DFT results

DFT (PBEsol) run on (010) orthorhombic nickel monosilicide surface (space group Pmmn, #59), 8.2 Å slab finished: work function φ = 4.92 eV [experiment: NiSi (Pnma): work function 4.82 eV]
r2SCAN meta-GGA run on tetragonal CrTi3N4 (space group P4/mmm, #123) finished: near-Fermi-level density of states (DOS, window half-width ≈ 0.4 eV) = 0.374 states/eV per atom, spin polarisation near the Fermi level = -0.28 %, highest spin moment of any atom = 2.693 Bohr magnetons
PET-MAD-S 1.6+D3(BJ) (machine-learned potential) run on Al4Sb3As (space group P-43m), Si substituting for Al, 1 in 16 finished: energy of substitution = 0.99 eV
optB88-vdW run on (110) B2 iron rhodium surface, 12.8 Å slab (remark: doubtful: it includes the strain energy of another functional's geometry) finished: surface formation energy = 2.19 J/m^2
DFT (PBEsol) run on ordered HfSe0.25S1.75, ultrathin sheet finished: E_vac − E_CBM = 5.24 eV
r2SCAN meta-GGA run on Sc2InAlN4 (space group R-3m) finished: me* = 0.55 m_0
MACE-MPA-0 (machine-learned potential) run on TiNi3-type Pd3Th (space group P6_3/mmc, #194) finished: formation energy per atom = -0.95 eV per atom [experiment: formation enthalpy -344 kJ/mol (give or take 0.033, by high-temperature direct synthesis calorimetry)]
rev-vdW-DF2 run on Sn2Ge6SeS7 (space group Cm) finished: calculated Eg = 0.92 eV
DFT-LDA run on (11-20) hexagonal VTl2CS surface (space group P-6m2, #187), 3.5 Å slab (remark: doubtful: it includes the strain energy of another functional's geometry) finished: surface formation energy = 0.82 J/m^2
PBE+D3(BJ) run on orthorhombic ordered W0.25Mo0.75S2 (space group Pmm2, #25), chromium at the molybdenum position (site 3 of 3), 1 in every 6 substituted (remark: doubtful) finished: a = 3.137 angstrom, lattice parameter b = 12.07 angstrom, length of lattice vector c = 5.431 angstrom, doped-site bond distance d_avg, averaged over the 6 nearest neighbours = 2.324 angstrom, relative change in volume per atom = -1.104 %
DFT (PBE) run on pyrite-type palladium diselenide finished: near-Fermi-level density of states (DOS, window half-width ≈ 0.4 eV) = 0.577 states/eV per atom
DFT (PBE) run on (100) tetragonal Al3As2Sb surface (space group I-4m2, #119), 4.2 Å slab finished: IP = 5.12 eV
DFT (PBEsol) run on cuprite (red copper oxide) finished: a = 4.232 angstrom, density ρ = 6.270 g/cm³, mean nearest-neighbour distance = 1.832 angstrom, smallest interatomic separation = 1.832 angstrom [experiment: a = 4.27 Å (cuprite, 299 K), density 6.14 g/cm³ (cuprite, from specific gravity)]
MACE-MPA-0 (machine-learned potential) run on trigonal Ga2InN3 (space group P3m1, #156), germanium at the indium position (site 1 of 2), 1 in every 6 substituted finished: energy of substitution = -1.14 eV
DFT (PBE) run on (110) orthorhombic silicon(IV) oxide surface (space group C222_1, #20), 4.3 Å slab finished: IP = 8.35 eV [experiment: SiO2 (amorphous): ionisation energy 9.4 eV]
r²SCAN+rVV10 run on rhombohedral ordered In0.5GaAl0.5O3 (space group R3, #146) (remark: doubtful) finished: hole effective mass (harmonic mean over directions) = 1.595 m_0
DFT-LDA run on (100) tetragonal RhLaGe3 surface (space group I4mm, #107), 8.9 Å slab (remark: doubtful: it includes the strain energy of another functional's geometry) finished: surface formation energy = 1.26 J/m^2
r2SCAN meta-GGA run on Ti4FeCo5Ga2 (space group Amm2) (remark: doubtful: it includes the strain energy of another functional's geometry) finished: mixing enthalpy with respect to P63/mmc Ti2Fe3Ga and P63/mmc Ti2Co3Ga = -25.75 meV per atom
DFT (PBEsol) run on (100) orthorhombic SnCuAg2 surface (space group Pmn2_1, #31), 4.6 Å slab finished: surface formation energy = 0.84 J/m^2
PET-MAD-S 1.6 (machine-learned potential) run on Zr3CN2 (space group Fmmm) finished: cell volume per atom = 12.5 Å³/atom
r²SCAN+rVV10 run on In8Te2Se3S3 (space group P3m1) (remark: doubtful: it includes the strain energy of another functional's geometry) finished: formation energy per atom = -0.60 eV per atom
DFT (PBEsol) run on cubic double perovskite TaScSr2O6 finished: formation energy per atom = -3.29 eV per atom
HSE06@PBE run on (010) monoclinic Al2InPAs2 surface (space group Cm, #8), 4.1 Å slab finished: E_vac − E_CBM = 3.38 eV
PBE+D3(BJ) run on hexagonal WSSe (space group P-6m2, #187), arsenic at the sulfur position, 1 in every 8 substituted finished: calculated largest energy gap near the Fermi level = 0.674 eV, calculated energy of the lowest unoccupied state relative to the highest occupied state = 0.000 eV [experiment: WSSe (P3m1): optical gap 1.9 eV (film, 1 layer, 0 K, photoluminescence)]
DFT (PBE) run on trigonal Ga2NAs (space group P3m1, #156), neutral vacant arsenic site, 36-atom cell, chemical potentials of the pure elements (remark: doubtful: it includes the strain energy of another functional's geometry) finished: E_f = -0.27 eV
DFT (PBEsol) run on molybdenum(IV) telluride, ultrathin sheet finished: E_vac − E_CBM = 3.73 eV
HSE06@PBE run on (110) lithium fluoride surface, 4.3 Å slab finished: calculated Eg = 7.65 eV [experiment: bulk LiF (rock-salt, Fm-3m): band gap 14.0 eV (approximate)]
r2SCAN meta-GGA run on SnGeSb2Te5 (space group Cm), (010) surface, 6.2 Å film finished: calculated Eg = 0.81 eV
DFT (PBE) run on GaAl4P5 (space group Imm2), neutral P vacancy (next to 3 Al and 1 Ga), 30-atom cell (remark: doubtful: the moment doesn't fit the electron count, so bands are partly filled on this k-mesh) finished: net spin magnetization integrated over the cell = 0.889 Bohr magnetons, highest spin moment of any atom = 0.074 Bohr magnetons
MACE-MPA-0 (machine-learned potential) run on monoclinic Cr5Te8, neutral chromium interstitial, supercell of 26 atoms, under tellurium-rich conditions finished: E_f = 0.82 eV
HSE06 hybrid DFT run on cubic silicon(IV) sulfide (space group Pa-3, #205) (remark: doubtful: the cells may differ in a second way, such as a distortion that only some of them made, so their differences needn't come from the stated change) finished: calculated Eg = 0.17 eV
DFT (PBEsol) run on (110) tetragonal InScYN3 surface (space group I4mm, #107), 7.0 Å slab finished: mean nearest-neighbour distance = 2.235 angstrom, distance between the top and bottom atomic planes of the slab = 4.783 angstrom, smallest interatomic separation = 2.148 angstrom